[HSE06+D4] MgInAlO4 (space group R3m), +2% uniaxial strain along [1-100]: computed E_gap = 4.01 eV
[DFT (LDA)] Ag5CuBi2 (space group #25): density of states N(E) averaged over approximately EF ± 0.2 eV = 0.390 states/eV per atom
[MACE-MPA-0 (machine-learned potential)] RuPdSi4 (space group #166), +0.5% biaxial strain parallel to (0001) (remark: doubtful: it relaxed to a cell whose proportions differ from the given one's by over 8%): strain energy = 0.351 meV/atom, half-trace of the in-plane stress tensor (compression negative) = 0.748 GPa
[DFT-PBEsol] GaAl2Sb3 (space group #119): volume per atom = 29.1 Å³/atom
[DFT (LDA)] Mo2PtAg (space group #25), -3.6% [010] uniaxial strain: volume per atom = 14.8 Å³/atom
[PBE+U] Ba2MnTl2O6 (space group #139): net spin moment = 0.00 μ_B/atom
[DFT (LDA)] Mo2SSe3 (space group P-3m1): reciprocal of the direction-averaged inverse hole effective mass = 0.915 mₑ
[DFT-PBEsol] VReS4, 2D sheet, biaxial in-plane strain ε = +2%: valence band maximum below the vacuum level = 5.65 eV
[DFT-PBEsol] CoNiB (space group #46), +0.8% biaxial strain parallel to (001): computed E_gap = 0.00 eV
[DFT-PBE] NiFe (space group #12), +0.75% biaxial strain parallel to (100): first-shell Fe bond distance (max.) = 2.582 Å, strain perpendicular to the (100) plane = -0.470 %
[DFT-PBE] GeSi2O6 (space group #5), +1.2% [100] uniaxial strain: volume per atom = 13.8 Å³/atom
[DFT-PBEsol] Bi2PbHfO6 (space group #148), pressurized to 3 GPa: volume per atom = 15.5 Å³/atom
[rev-vdW-DF2] AlBN2 (space group #25): volume per atom = 10.9 Å³/atom
[PBE+U] K4Zr3V2O12 (space group P-3m1): computed band gap on the k-point mesh, which may exceed the true gap (0 if below 0.1 eV) = 1.34 eV
[SevenNet-0 (machine-learned potential)] tetragonal perovskite CsAgF3: volume per atom = 19.0 Å³/atom; vs measured: volume 17.94 Å³/atom (diffraction)
[DFT-HSE06] BaTiCO (space group P3m1): computed direct gap Eg,dir = 1.926 eV
[DFT-PBEsol] Cu2PF (space group R-3m), at 6 GPa: relative volume variation = -5.484 %
[DFT (LDA)] Ni4Al2BiSb (space group #6): minimum first-shell coordination distance d_min of Ni = 2.379 Å, first-shell Ni bond distance (max.) = 3.059 Å
[SevenNet-l3i5 (machine-learned potential)] Hf2WTaO8 (space group #65), -3% equibiaxial strain in (001), other strain components zero: strain energy = 34.65 meV/atom, half-trace of the in-plane stress tensor (compression negative) = -15.63 GPa
[DFT-r2SCAN] GeSnSSe (space group Amm2), at 6 GPa: cell length a = 3.906 Å, cell length b = 3.961 Å, c-axis length = 10.87 Å, density = 5.972 g/cm^3, mean nearest-neighbour distance = 2.529 Å, ⟨dNN⟩ (Ge site, 5-fold coordination) = 2.690 Å
[DFT-PBEsol] SnGe3O8 (space group Immm): volume per atom = 10.1 Å³/atom
[DFT-PBE] rock-salt HfN (remark: doubtful): volume per atom = 11.8 Å³/atom; vs measured: volume 11.53 Å³/atom (diffraction)
[PET-OMat-S (machine-learned potential)] CoPdNi2Ge4 (space group #6), -3.6% biaxial strain parallel to (001): volume per atom = 13.9 Å³/atom
[PET-OMAD-S (machine-learned potential)] cubic Na2WO4, pressurized to 20 GPa: volume per atom = 11.0 Å³/atom; vs measured: Na2WO4 (Fd-3m) at ambient pressure: volume 13.59 Å³/atom (298 K, diffraction)